Calculated properties

At the vdW-DF3-opt2 level, Bi₂Te₂S [C2/m] shows a theoretical electronic band gap of 0.17 eV. Measurements on Bi2Te2S (R-3m) find a band gap of 0.22 eV (polycrystal, from the Seebeck coefficient against temperature).
According to DFT-r2SCAN, the Sr₂Ir₂CuSi₃(010) surface [Amm2] (film 8.4 angstroms in thickness) has an electron work function of 3.49 eV.
According to DFT-r2SCAN, a Ca-for-Mg substitution (site 3 of 3) in ordered Mg₀.₃₇₅Zn₀.₆₂₅O [R3m] (substitution level 1/9) has a unit-cell parameter a of 3.245 angstrom, a c-axis lattice parameter of 63.19 angstrom, a doped-site bond distance d_avg, averaged over the 4 nearest neighbours of 2.186 angstrom and a lattice volume change on a per-atom basis of 1.653 %.
According to r2SCAN+SOC, Ti₁₁SbAl₄C₈ [Pm] (near configuration) has a DOS near E_F (about ±0.4 eV) of 0.345 states/eV per atom.
According to SOGGA, a slab cut parallel to the (101̄0) plane of RhPdAs (ca. 11 Å thick, in the ordered crystal's own setting, outermost Pd sites occupied by Ni) has a DOS near E_F (about ±0.2 eV) of 0.442 states/eV per atom.
According to HISS, the Ti₃Mo₃Al₂(101̄0) surface [R32] (film 6.1 angstroms in thickness) has a DOS near E_F (about ±0.2 eV) of 0.568 states/eV per atom.
According to DFT-PBEsol, a K-for-Ti substitution in Ti₂Rh [I4/mmm] (substitution level 1/18) has a substitution energy E_sub of 5.64 eV.
According to PET-OMat-S (machine-learned potential), NbAs2 [C2/m] has a formation energy per atom of -0.48 eV/atom.
At the r2SCAN+D3(BJ) level, a Hf-for-Ta substitution in Ta₂W₂O₁₁ [R3̄m] (substitution level 1/4) shows a unit-cell parameter a of 5.680 angstrom, a c-axis lattice parameter of 25.38 angstrom, a doped-site bond distance d_avg, averaged over the 6 nearest neighbours of 2.050 angstrom and a lattice volume change on a per-atom basis of 2.077 %.
At the DFT-HSE06 level, the Cu₂SiS₂Se(010) surface [Imm2] (film 16.5 angstroms in thickness) shows an electron affinity χ of 3.84 eV.
At the HISS level, the (010) surface of NaO (sodium peroxide) [Immm] (film 4.8 angstroms in thickness) shows an electron affinity χ of 1.37 eV.
According to TM, Pb substituting for Sn (site 1 of 2) in Cd3Sn4HgTe8 [C2/m] (1 in 8) (remark: doubtful: it includes the strain energy of another functional's geometry) has a substitution energy E_sub of -0.04 eV.
At the mTASK level, Tl₂Au₄S₃ [Pmmn] shows a theoretical largest spacing between adjacent energy levels near the Fermi level of 2.042 eV and a theoretical highest occupied to lowest unoccupied eigenvalue gap of 2.042 eV. As measured, Tl2Au4S3 (phase not stated) has a band gap of 1.63 eV (direct).
According to r2SCAN+rVV10, MgWO₄ (magnesium tungstate) [C2/c] has a m_e* of 2.78 mₑ.
At the DFT-PBEsol level, a slab cut parallel to the (110) plane of TiMo₂ (~11 Å thick, outermost Ti replaced by Al) shows an electron work function of 4.51 eV.
According to vdW-DF3-opt1, a Hf-for-Nb substitution (site 1 of 2) in ZrNb₂WN₄ [P3m1] (substitution level 1/8) has a substitution energy E_sub of -1.19 eV.
At the rMGGAC level, Cr₂Co₃Ir₃ [Fmmm] (remark: doubtful: the run may have ended in a false, metastable or unconverged electronic or spin state) shows a net magnetic moment μ of 1.30 μ_B/atom.
At the DFT-PBEsol level, a Ge-for-As substitution in BaCu₆As₂ [P4/mmm] (substitution level 1/8) shows a substitution energy E_sub of 0.66 eV.
According to DFT (LDA), BaZn₂AsSb [P4/nmm] has a DOS near E_F (about ±0.2 eV) of 0.262 states/eV per atom, a G_VRH of 27.43 GPa, a Hill-averaged Young's modulus of 71.64 GPa, an elastic constant C11 of 95.04 GPa, an elastic constant C12 of 62.33 GPa and an elastic constant C13 of 33.23 GPa.
According to DFT-HSE06, a neutral missing Ag atom in ScAgSnS₄ [Imma] (28-atom supercell, referenced to the pure elements) (remark: doubtful: it includes the strain energy of another functional's geometry) has a ΔE_f of 1.95 eV.
At the vdW-DF2 level, an Au-for-Zn substitution (site 2 of 2) in CdZn₂S₃ [P6₃mc] (substitution level 1/16) (remark: doubtful: the moment doesn't fit the electron count, so bands are partly filled on this k-mesh) shows a total magnetization of the cell of 0.554 μ_B and a largest local spin magnetic moment μ_spin of 0.142 μ_B.
According to DFT-r2SCAN, HfPtPdCu [I4̄m2] has a DOS near E_F (about ±0.4 eV) of 0.343 states/eV per atom.
According to HISS, the (110) surface of BaGeP2 [I-42d] (5.1 Å film) has a theoretical electronic band gap of 2.05 eV.
At the optPBE-vdW level, a neutral Cu-on-Zr antisite in ZrCuGaGe [P4/nmm] (32-atom cell, from the pure elements) (remark: doubtful: it includes the strain energy of another functional's geometry) shows a ΔE_f of 2.59 eV.